Calculated properties

## AsFeNa [P4/nmm], neutral H(i) defect, 24 atoms/cell
LDA results
density of states within about 0.4 eV of the Fermi energy: 0.496 states/eV per atom

## CaHfCu7Hg3 [Pm], Ag substituting for Cu (site 1 of 7), 14.3% Ag
PBEsol results
density of states within about 0.4 eV of the Fermi energy: 0.481 states/eV per atom

## CuInSeS [Cc], (010) surface, 11.9 Å film
PET-OMat-S (machine-learned potential) results
γ_surf: 0.3 J/m^2

## alpha-GeSe
GLLB-SC results
calculated VBM–CBM gap: 1.2 eV
measured: band gap 1.08 eV (powder, optical reflectance)

## GeSb2Te4 [R3m], sheet, 2 layers
r²SCAN+rVV10 results
remark: doubtful
E_vac − E_CBM: 4.2 eV

## Hf2Se8SnZr [P1]
PBE results
mean Sn–neighbor distance (7 nearest neighbors): 2.941 angstrom

## α-SnO [P4/nmm], sheet, 5 layers
PBE+D3(BJ) results
calculated Eg (direct): 1.756 eV
measured: bulk SnO (P4/nmm): smallest direct gap 2.5 eV

## InGaZnO4 [Imma], neutral Zn-on-In antisite, 28-atom cell, from the pure elements
SevenNet-0 (machine-learned potential) results
formation enthalpy: 1.5 eV

## ZnAl2Se4 [C2]
PBEsol results
calculated VBM–CBM gap: 2.2 eV
measured: ZnAl2Se4 (I-4): band gap 3.5 eV (single crystal, 298 K)

## Nb2W (001) surface [Fmmm], 6.9 Å thick film
PBEsol results
density of states within about 0.2 eV of the Fermi energy: 0.976 states/eV per atom

## MoNiP2 [P63/mmc]
r2SCAN results
density of states within about 0.2 eV of the Fermi energy: 0.257 states/eV per atom

## WRh3 [P63/mmc], neutral W vacancy, under +1% of biaxial strain in the (0001) plane, 24-atom cell, Rh-rich
PET-MAD-S 1.6 (machine-learned potential) results
formation enthalpy: 1.7 eV

## BrIn2P [Pmn21]
PET-OMAD-S (machine-learned potential) results
Voigt–Reuss–Hill shear modulus: 13.83 GPa
VRH-averaged elastic modulus E: 35.57 GPa
Poisson's ratio from the Hill-averaged bulk and shear moduli: 0.286
polycrystalline longitudinal elastic wave velocity vl: 2.937 km s⁻¹
aggregate shear-wave velocity VS: 1.607 km s⁻¹
Debye temperature ΘD from the average sound velocity: 179.2 K

## LaCu2Sn2 [P4/nmm], (100) surface, 6.8 Å film
r2SCAN results
work function Φ: 4.0 eV

## AlGaInO6Sc [R3]
PBE results
cell volume per atom: 11 Å³/atom

## Al2C4Mo3Ti3 [P3m1]
MACE-MPA-0 (machine-learned potential) results
ΔHf: -0.5 eV/atom

## KNbO3 [Amm2], W substituting for Nb, under -1% of biaxial strain in the (100) plane, 25% W
r2SCAN results
remark: doubtful: the moment doesn't fit the electron count, so bands are partly filled on this k-mesh
total spin moment per cell: 0.617 μ_B
highest spin magnetic moment among all atomic sites: 0.218 μ_B

## WMoS2Te2 [Pmn21], neutral S vacancy (site 2 of 2), 24-atom cell
PBE+D3(BJ) results
mean outward relaxation of the nearest neighbours around the defect: 0.077 angstrom
maximum host-atom displacement: 0.120 angstrom

## MoN2Ti [P-3m1]
PBE results
density of states within about 0.2 eV of the Fermi energy: 0.272 states/eV per atom
avg. Fermi velocity vF: 3.646 10⁵ m/s

## Al2LaLuO6 [I-42m]
PBE results
crystal density: 7.221 g/cm^3
mean NN distance: 2.007 angstrom
a-axis length: 5.305 angstrom
c: 7.581 angstrom
mean La–neighbor distance (12 nearest neighbors): 2.679 angstrom
mean Lu–neighbor distance (12 nearest neighbors): 2.667 angstrom

## Zr3Si2, (100) film, about 11 Å thick, with Ga for the outermost Si
LDA results
calculated VBM–CBM gap: 0.0 eV

## rock salt INa (110) surface, 6.8 Å thick film
PBEsol results
E_vac − E_VBM: 5.4 eV
measured: INa (Fm-3m): ionisation energy 7.3 eV (photoemission threshold)

## WC-type MoP (11-20) surface, 11.2 Å thick film
PBE results
work function Φ: 4.5 eV

## Se2Ta [P63/mmc], isolated sheet, number of layers: 5
PBE+D3(BJ) results
work function Φ: 5.4 eV
measured: Se2Ta (P63/mmc): work function 5.5 eV (film, 4 layers, in-situ ultraviolet photoemission)

## PtSSe2SnTe, isolated sheet
PBE results
remark: doubtful
E_vac − E_VBM: 5.3 eV

## PtSi2Zr [Pmn21], As(Si) defect (next to 4 Pt, 3 Si and 3 Zr), 25% As-doped
PBEsol results
density of states within about 0.4 eV of the Fermi energy: 0.487 states/eV per atom

## ordered Hf0.5Ti0.5O2 [P21/m]
PBE results
calculated VBM–CBM gap: 2.9 eV
measured: Hf0.5Ti0.5O2 (orthorhombic, Pbcn): optical gap 3.42 eV (film, annealed, indirect allowed transition, XPS Hf:Ti 0.38:0.62, optical absorption)

## LaNi2SiSn (100) surface [I4mm], 6.4 Å thick film
PBEsol results
work function Φ: 3.4 eV

## Al3CuIrNi (110) surface [P4mm], 6.3 Å thick film
r2SCAN results
work function Φ: 4.9 eV

## ordered W0.5Mo0.5Al5 [P312], neutral V(Al) defect (site 3 of 5), 36 atoms/cell
PBE results
remark: doubtful: the average over energy may be far from the value at the Fermi level itself, and can even change the other way
density of states within about 0.4 eV of the Fermi energy: 0.284 states/eV per atom

## MoSSe [P-3m1], isolated sheet, number of layers: 2
PBE+D3(BJ) results
E_vac − E_CBM: 4.6 eV

## Al5GaAs4Sb2 [Cm]
r2SCAN results
remark: doubtful
mh* (harmonic average over directions): 0.224 m₀